Tm8CoIn3 (P63mc): calculated and measured properties

Lattice constant c. Calculations give 6.928 Å with DFT (PBE). Measurements give 6.846 Å (X-ray powder diffraction).

Lattice constant a. Calculations give 10.23 Å with DFT (PBE). In the lab it is 10.186 Å (X-ray powder diffraction).